Computed values

LDA gives GeSi2N4 [No. 160] (at 2.5 GPa) a lattice constant a of 5.536 Å, a lattice constant c of 13.63 Å, a density of 5.090 g/cm³, a mean distance to the nearest neighbour of 1.830 Å, a shortest distance from Ge to its first shell of neighbours of 1.835 Å and a longest distance from Ge to its first shell of neighbours of 1.954 Å.
PBEsol gives Ga3AlN4 [No. 6] ((001) biaxial strain, ε = -0.75%) a lattice constant a of 5.104 Å, a lattice constant b of 3.141 Å, a lattice constant c of 5.506 Å, a density of 5.495 g/cm³, a mean distance to the nearest neighbour of 1.913 Å and a shortest distance from Ga to its first shell of neighbours of 1.930 Å.
PBE gives BaCuGaP2 [No. 119] a lattice constant a of 3.967 Å, a lattice constant c of 13.29 Å, a density of 5.280 g/cm³, a mean distance to the nearest neighbour of 2.643 Å, a shortest distance from Ga to its first shell of neighbours of 2.462 Å and a longest distance from Ga to its first shell of neighbours of 2.462 Å.
PBE+U predicts that Ag2InVF7 [No. 74] has a lattice constant a of 7.744 Å, a lattice constant b of 10.98 Å and a lattice constant c of 8.046 Å.
PBEsol predicts that B2 RuAl [Pm-3m] (-0.5% biaxial strain in the (111) plane) has a lattice constant a of 2.970 Å, a density of 8.118 g/cm³, a mean distance to the nearest neighbour of 2.567 Å, a shortest distance from Ru to its first shell of neighbours of 2.567 Å, a longest distance from Ru to its first shell of neighbours of 2.586 Å and a strain normal to the (111) plane of 0.333 %. In the lab, unstrained RuAl (Pm-3m) shows a = 2.992 Å (quoted from Fleischer et al.). In the lab, unstrained RuAl (B2, Pm-3m) shows a density of 7.95 g/cm³.
PBEsol predicts that MgZn2S2Se [P3m1] has a lattice constant a of 3.921 Å, a lattice constant c of 9.643 Å, a density of 3.856 g/cm³ and a mean distance to the nearest neighbour of 2.355 Å.
PBE+D3(BJ) gives Sn2Mo2S7Se [No. 6] a lattice constant a of 6.579 Å, a lattice constant b of 3.401 Å, a lattice constant c of 10.83 Å, a density of 5.022 g/cm³, a mean distance to the nearest neighbour of 2.403 Å and a β of the conventional cell of 90.93 °.
PBEsol predicts that Cu4PtNi2Al [No. 166] (at 12 GPa) has a lattice constant a of 3.986 Å, a lattice constant c of 19.59 Å, a density of 10.97 g/cm³, a mean distance to the nearest neighbour of 2.407 Å, a shortest distance from Pt to its first shell of neighbours of 2.466 Å and a longest distance from Pt to its first shell of neighbours of 2.494 Å.
PBEsol gives LiGaGe [No. 186] ((0001) biaxial strain, ε = -1%) a lattice constant a of 4.154 Å, a lattice constant c of 6.796 Å, a density of 4.882 g/cm³, a mean distance to the nearest neighbour of 2.585 Å, a shortest distance from Ga to its first shell of neighbours of 2.522 Å and a longest distance from Ga to its first shell of neighbours of 2.753 Å. Measurements on unstrained LiGaGe (P63mc) find a = 4.175, c = 6.783 Å (diffraction). Measurements on unstrained LiGaGe (hexagonal, P63mc) find a density of 4.84 g/cm³ (from lattice constants).
PBEsol gives TaWMo2N2 [No. 11] (+3% axial strain in the [100] direction) a lattice constant a of 6.271 Å, a lattice constant b of 3.009 Å, a lattice constant c of 7.694 Å, a density of 13.37 g/cm³, a mean distance to the nearest neighbour of 2.140 Å and a shortest distance from W to its first shell of neighbours of 2.175 Å.
PBEsol predicts that Sc3InAl2N6 [No. 8] has a lattice constant a of 15.95 Å, a lattice constant b of 3.100 Å, a lattice constant c of 5.389 Å, a density of 5.128 g/cm³, a mean distance to the nearest neighbour of 2.138 Å and a β of the conventional cell of 109.6 °.
PBEsol gives an atomically thin sheet of BiSbTe3 a lattice constant a of 4.291 Å, a lattice constant b of 7.442 Å, a mean distance to the nearest neighbour of 3.014 Å and a height between the outermost atoms of 7.440 Å.
PBEsol predicts that NaCuB2Te4 [No. 97] (at 2 GPa) has a lattice constant a of 7.428 Å, a lattice constant c of 5.933 Å, a density of 6.276 g/cm³, a mean distance to the nearest neighbour of 2.445 Å, a shortest distance from Te to its first shell of neighbours of 2.271 Å and a longest distance from Te to its first shell of neighbours of 2.271 Å.
PBE+D3(BJ) gives antimony sulphoiodide [No. 62] (+1.5% axial strain in the [001] direction) a lattice constant a of 8.408 Å, a lattice constant b of 4.043 Å, a lattice constant c of 10.25 Å, a density of 5.350 g/cm³, a mean distance to the nearest neighbour of 2.714 Å and a shortest distance from Sb to its first shell of neighbours of 2.509 Å. As measured, SbSI (Pnma) has a = 8.533, b = 4.104, c = 10.142 Å (powder, 300 K, synchrotron XRD, on the paper's own axes). As measured, unstrained SbSI (Pnma) has a density of 5.33 g/cm³ (308 K, X-ray).
PBE gives BaPbTeSe [R3m] a lattice constant a of 4.699 Å, a lattice constant c of 22.95 Å, a density of 6.256 g/cm³, a mean distance to the nearest neighbour of 3.252 Å, a shortest distance from Pb to its first shell of neighbours of 3.239 Å and a longest distance from Pb to its first shell of neighbours of 3.269 Å.
PBEsol predicts that LuSbAs [No. 5] (+1.5% axial strain in the [010] direction) has a lattice constant a of 5.748 Å, a lattice constant b of 5.721 Å, a lattice constant c of 16.89 Å, a density of 8.889 g/cm³, a mean distance to the nearest neighbour of 2.820 Å and a shortest distance from As to its first shell of neighbours of 2.663 Å.